First-principles data

| compound | symmetry | system | observed | method | remark | result |
|---|---|---|---|---|---|---|
| NiAuLi2O4 | I-4m2, No. 119 | - | - | PW91 | - | density of electronic states g(E) within roughly 0.2 eV on either side of the Fermi level 0.300 states/eV per atom |
| VTiGe4 | F222, No. 22 | - | - | r2SCAN+SOC | - | density of electronic states g(E) within roughly 0.4 eV on either side of the Fermi level 0.434 states/eV per atom |
| Co4Rh (110) surface | I4/m, No. 87 | d_slab = 7.9 Å | - | DFT (r2SCAN) | - | magnetization M 1.7 μB per atom |
| GaS | - | gallium-site indium (InGa) in a sheet, 1/18 substitution | - | SevenNet-l3i5 (machine-learned potential) | - | substitution energy E_sub 0.3 eV |
| Li3PSeS3 | Cm | - | - | SevenNet-0+D3(BJ) (machine-learned potential) | - | E_form -1.0 eV/atom |
| Y3LuAl2O9 | P31m | - | - | DFT (r2SCAN) | - | mean atomic volume 13 A^3/atom |
| HfTi2CN2 | I4/mmm, No. 139 | - | - | DFT (PBE) | - | unit-cell edge length a 3.133 Å; cell length c 13.04 Å; ρ 8.155 g/cm³; mean distance to the closest neighbouring atom 2.130 Å; closest atom–atom distance 2.091 Å |
| AuCuSn2 | P-3m1 | (11-20) surface, 8.5 Å film | - | DFT (PBEsol) | - | WF 4.6 eV |
| NaCl | - | - | formation enthalpy = -411.2 kJ/mol (298 K, Kubaschewski thermochemical tables) | revPBE | doubtful: it includes the strain energy of another functional's geometry | E_form -1.8 eV/atom |
| GeSi5 | P2/m, No. 10 | - | - | GFN1-xTB (tight binding) | - | calculated widest band gap in the vicinity of the Fermi level 0.393 eV; calculated ε(lowest unoccupied) − ε(highest occupied) 0.393 eV |
| PdK2C2 | P-3m1, No. 164 | - | - | DFT-LDA | - | mean atomic volume 22 A^3/atom |
| ordered Sn0.625Si0.375 | P-43m, No. 215 | - | - | hybrid DFT (HSE06) | - | calculated bandgap 0.2 eV |
| Nb2RhGa | Pmmm | (110) surface, 4.6 Å film | - | DFT (PBEsol) | - | surface formation energy 1.9 J/m^2 |
| NaSb | P21/c, No. 14 | neutral sodium antisite on the antimony site (NaSb) (site 2 of 2), 32 atoms per supercell | undoped NaSb (P21/c): band gap = 0.82 eV | B3LYP+D3(BJ) | - | calculated widest band gap in the vicinity of the Fermi level 1.165 eV; calculated ε(lowest unoccupied) − ε(highest occupied) 1.165 eV |
| ordered Mg0.25Zn0.75O (010) surface | Cm, No. 8 | d_slab = 6.5 Å | - | DFT (r2SCAN) | - | electron affinity 3.7 eV |
| TiSiGe | F222, No. 22 | titanium-site niobium (NbTi) (next to 4 Ge and 6 Si), Nb doping level: 25% | - | DFT (r2SCAN) | - | density of electronic states g(E) within roughly 0.4 eV on either side of the Fermi level 0.280 states/eV per atom |
| ZnSiN2 (11-20) surface | R3m, No. 160 | d_slab = 9.2 Å | - | vdW-DF-cx | - | electron affinity 4.1 eV |
| AlBNP (11-20) surface | P3m1, No. 156 | d_slab = 9.5 Å | - | PET-OMAD-S (machine-learned potential) | - | surface formation energy 1.4 J/m^2 |
| β-Ga2O3 (100) surface | C2/m, No. 12 | d_slab = 11.9 Å | - | PBEsol+D3 | - | ionization potential (IP) 7.1 eV |
| SnGe3Te4 | Cm | - | - | DFT (PBEsol) | - | mean atomic volume 27 A^3/atom |
| chalcopyrite CdGeAs2 (110) surface | - | d_slab = 8.6 Å | bulk CdGeAs2 (I-42d): band gap = 0.57 eV | DFT (PBE) | - | calculated bandgap 0.6 eV |
| MnZnS2 | Cm | neutral Zn interstitial, 32-atom cell | - | DFT (PBE) | - | net magnetic moment of the simulation cell (spin only) 2 Bohr magnetons; highest spin magnetic moment among all atomic sites 3.898 Bohr magnetons |
| Hf2CSi (100) surface | Pmn21, No. 31 | d_slab = 6.4 Å | - | DFT (PBEsol) | - | mean distance to the closest neighbouring atom 2.232 Å; vertical distance between the film's topmost and bottommost nuclei 5.730 Å; closest atom–atom distance 2.063 Å |
| D019 Co3Nb (0001) surface | - | d_slab = 8.3 Å | - | DFT (PBEsol) | - | density of electronic states g(E) within roughly 0.2 eV on either side of the Fermi level 1.769 states/eV per atom |